Simulation summary

GGA-PBEsol gives a (100) slab of In1 Sb2 Se1 (space group P-1) (8.0 Å slab) a conduction band minimum below the vacuum level of 4.5 eV.
GGA-PBEsol gives a (001) slab of In1 Rh4 Se8 (space group F-43m) (10.5 Å slab) a workfunction of 5.2 eV.
GGA-PBEsol predicts that Ba1 Co1 Ge2 Rh1 (space group I-4m2) has a calculated band gap Eg of 0.0 eV.
r²SCAN predicts that Ba1 Cu2 Ge1 S3 Se1 (space group P1) has a unit-cell parameter a of 6.173 angstrom, a cell parameter along the b axis of 6.265 angstrom and a unit-cell edge length c of 6.290 angstrom.
GGA-PBEsol gives Ba1 La2 Zn3 (space group P4/mmm) a D(E) averaged from about 0.4 eV below to about 0.4 eV above EF of 0.893 states/eV per atom.
PET-MAD-S 1.6 (machine-learned potential) predicts that Si substituting for As (site 1 of 2) in Ca8As5P (space group I-4) (1 in 10) has a ΔE_sub of 2.2 eV.
SevenNet-l3i5 (machine-learned potential) gives a neutral oxygen interstitial defect in Si1 Ti1 (space group Cmcm) (24-atom supercell, Ti-rich conditions) a formation energy E_f of -2.9 eV.
HSE gives C1 N1 Nb2 (space group Imm2) (remark: doubtful: it includes the strain energy of another functional's geometry) a ΔHf of -0.8 eV/atom.
vdW-DF-C09 predicts that a neutral vacant oxygen site in Lu1 O2 Rb1 (space group P63/mmc) (32-atom supercell, referenced to the pure elements) (remark: doubtful: it includes the strain energy of another functional's geometry) has a formation energy E_f of 7.3 eV.
OFR2 predicts that Al3 Ca3 Ge2 Zn1 (space group P-62m) has a D(E) averaged from about 0.4 eV below to about 0.4 eV above EF of 0.309 states/eV per atom.
In experiments on CsCdBr3 (P63/mmc), the optical gap is 4.1 eV (experimental value quoted from earlier work). LDA predicts that CsCdBr3 (space group P63/mmc) has a calculated widest gap in the density of states around EF of 2.695 eV and a calculated HOMO-LUMO gap of 2.695 eV.
r²SCAN+rVV10 predicts that a 2D sheet of Co1 I3 (space group R-3) (2 layers thick) has a conduction band minimum below the vacuum level of 4.7 eV.
HSE predicts that Ag11 Al18 Ca12 Pd1 (space group Cm) has a D(E) averaged from about 0.4 eV below to about 0.4 eV above EF of 0.388 states/eV per atom.
TASK gives K3FeO2 (space group P41212) a maximum local spin moment of 3.001 μB.
HISS gives Ce1 Ir2 Sn2 (space group P4/nmm) a D(E) averaged from about 0.2 eV below to about 0.2 eV above EF of 0.405 states/eV per atom, a spin polarisation in the vicinity of the Fermi level of -1.55 % and a maximum local spin moment of 1.011 μB.
LDA predicts that a (110) slab of ordered Hg0.5Zn0.5Se (space group I-42d) (8.3 Å slab) (remark: doubtful: it includes the strain energy of another functional's geometry) has a surface energy γ of 0.4 J m-2.
r²SCAN gives a neutral vacant chlorine site (site 3 of 3) in a sheet of Cl7 Nb3 Te1 (33-atom supercell) (remark: doubtful) an ionization potential of 5.4 eV.
HLE16 gives a 2D sheet of Ge1 Pd1 S3 (space group Cmc21) (1-layer) an ionization potential of 7.3 eV.
HSE gives a cadmium atom occupying a tantalum lattice site in Co1 Ta2 (space group I4/mcm) (1 of 16 replaced) a D(E) averaged from about 0.4 eV below to about 0.4 eV above EF of 0.624 states/eV per atom.
r²SCAN gives a (11-20) slab of ordered BaSe0.5Te0.5 (space group R-3m) (9.5 Å slab) a calculated Eg (direct) of 2.251 eV.
GGA-PBEsol predicts that a (11-20) slab of Co1 Fe1 Mn1 Ni1 (space group P3m1) (7.3 Å slab) (remark: doubtful: the cells may differ in a second way, such as a distortion that only some of them made, so their differences needn't come from the stated change) has a workfunction of 4.3 eV.
HSE predicts that C2 Ga1 O2 Sc1 Y2 (space group P2/m) has a calculated band gap Eg of 1.2 eV.
r²SCAN gives a (010) slab of Au1 In1 Te3 Zr1 (space group Cmcm) (7.5 Å slab) a D(E) averaged from about 0.2 eV below to about 0.2 eV above EF of 0.101 states/eV per atom.
LDA gives a phosphorus atom occupying a sulfur lattice site (4-fold site) in S4 Sc3 (space group Cmmm) (dopant: P, 25%) a D(E) averaged from about 0.4 eV below to about 0.4 eV above EF of 0.270 states/eV per atom.